Formula  Space group  Case  Method  Remark  E_form [eV/atom]  experimental value
tolbachite (CuCl2)  C2/m  sheet, 1 layer  LDA  doubtful: it includes the strain energy of another functional's geometry  -0.57  -
L10 AuCu  P4/mmm  -  HSE06  doubtful: it includes the strain energy of another functional's geometry  -0.09  formation enthalpy -18 kJ/mol (at 320 K, by liquid tin solution calorimetry)
YCuPb  P6₃mc  -  HSE06  doubtful: it includes the strain energy of another functional's geometry  -0.57  -
Ba₄Au₂O  I4/mmm  -  MACE-MPA-0 (machine-learned potential)  -  -1.13  -
ZrTi₃Fe₂As₃  Amm2  -  PET-OMat-S (machine-learned potential)  -  -0.73  -
Sb₂STe₂  P2/m  -  PET-OMat-S+D3(BJ) (machine-learned potential)  -  -0.17  -
SrPd2In  P63/mmc  -  r2SCAN  -  -0.70  -
Ba₃TiAl₂O₉  P-3m1  -  OFR2  doubtful: it includes the strain energy of another functional's geometry  -2.85  -
Rh₂AgZn₃  P4/mmm  -  HSE06  doubtful: it includes the strain energy of another functional's geometry  -0.44  -
LiBS₂ (lithium metathioborate)  I-42d  -  r2SCAN  -  -0.94  -
Bi4Te4SeS  P2/m  -  r2SCAN+rVV10  -  -0.35  -
NaRhSe2  R3m  -  WC  doubtful: it includes the strain energy of another functional's geometry  -0.70  -
Ag₂SiS₃  P2₁/c  -  SevenNet-l3i5 (machine-learned potential)  -  -0.38  -
MgHg2Te3  Cmc21  -  r2SCAN  -  -0.47  -
Zr₂V₂Cu₃AgGa₈  Fmm2  -  HSE06  -  -0.18  -
Ga2Si2O7  P21/c  -  BEEF-vdW  doubtful: it includes the strain energy of another functional's geometry  -2.35  -
YMn3Al2Ga2O12  C2/m  -  LDA  not the ground state; doubtful: it includes the strain energy of another functional's geometry  -2.59  -
Hf₃NbCN₂  Imm2  -  PBEsol  -  -1.25  -
Cr₃OsS₄  P-1  -  LDA  doubtful: it includes the strain energy of another functional's geometry  -0.56  -
U₂SbN₂  I4/mmm  -  HSE06  doubtful: it includes the strain energy of another functional's geometry  -1.54  -
SrRuSb₂  P4/nmm  -  r2SCAN+D3(BJ)-ATM  -  -0.64  -
Ba₄Ag₂N  P2₁/m  -  PBEsol  -  -0.28  -
Y2MnAsO8  I-4m2  -  HSE06  -  -2.42  -
eta-AuSn₄  Ccce  -  r2SCAN+rVV10+SOC  doubtful: it includes the strain energy of another functional's geometry  -0.01  AuSn4 (Aea2): formation enthalpy -39.5 kJ/mol (solution calorimetry)
Sr₂Ca₂Mg₂P₂BiSb  Cm  -  r2SCAN  -  -1.13  -
Ga13N2  R-3m  -  PBEsol  -  0.06  -
MnVCo₄Sn₆  Immm  -  PBEsol  -  -0.10  -
La₃Al₄Ge₂  C2/m  -  PBEsol  -  -0.64  -
Hf₂ZrTiN₄  R-3m  -  HSE06  doubtful: it includes the strain energy of another functional's geometry  -1.78  -
MgZr₃Rh₄  R-3m  -  PBEsol  -  -0.76  -
YbSn₃  Pm-3m  -  SevenNet-l3i5 (machine-learned potential)  -  -0.43  formation enthalpy -45.86 kcal/mol, or -0.4972 eV/atom (AuCu3 type, 298 K, DTA)
tetragonal strontium hafnate  I4/mcm  -  HSE06  -  -3.55  SrHfO3 (monoclinic): formation enthalpy -1827 kJ/mol